First-principles data

1. ordered Sr0.5Ca0.5VO3 [Fm-3m, cubic]: r2SCAN meta-GGA largest atomic moment 0.64 μB, magnetisation 0.00 T, size of the spin polarisation at Fermi level 0.0 %, lead of parallel spins over the best other order -7 meV per magnetic atom
2. CoMn3O4 [Pm]: r2SCAN+U (remark: the magnetic order is undecided) largest atomic moment 4.01 μB, magnetisation 0.23 T, lead of parallel spins over the best other order -128 meV per magnetic atom
3. BaMnCuAs2 [P4/nmm]: r2SCAN meta-GGA largest atomic moment 3.91 μB, magnetisation 0.00 T, size of the spin polarisation at Fermi level 0.0 %, lead of parallel spins over the best other order -394 meV per magnetic atom
4. NaMn2O4 [Cmcm, orthorhombic]: r2SCAN+U largest atomic moment 2.99 μB, magnetisation 0.00 T, size of the spin polarisation at Fermi level 0.0 %, lead of parallel spins over the best other order -10 meV per magnetic atom
5. Eu2SiN3 [Cmce, orthorhombic]: r2SCAN+rVV10 (remark: the magnetic order is undecided) largest atomic moment 6.45 μB, magnetisation 1.83 T, size of the spin polarisation at Fermi level 100 %
6. Sc2Tl [P63/mmc]: r2SCAN meta-GGA largest atomic moment 0.48 μB, magnetisation 0.17 T, size of the spin polarisation at Fermi level 85 %, lead of parallel spins over the best other order 8 meV per magnetic atom
7. cobalt metavanadate (CoV2O6) [C2, monoclinic]: r2SCAN+U largest atomic moment 2.48 μB, magnetisation 0.00 T, lead of parallel spins over the best other order -3 meV per magnetic atom [measured: CoV2O6 (C2/m): ordered moment = 4.77 μB (for Co, 4 K, neutron powder diffraction); CoV2O6 (P-1): saturation moment per atom = 0.3222 μB (powder, in a saturating field, 2 K, magnetisation isotherm)]
8. Ac2MnFeO6 [P-1, triclinic]: r2SCAN+U largest atomic moment 3.28 μB, magnetisation 0.65 T, lead of parallel spins over the best other order 36 meV per magnetic atom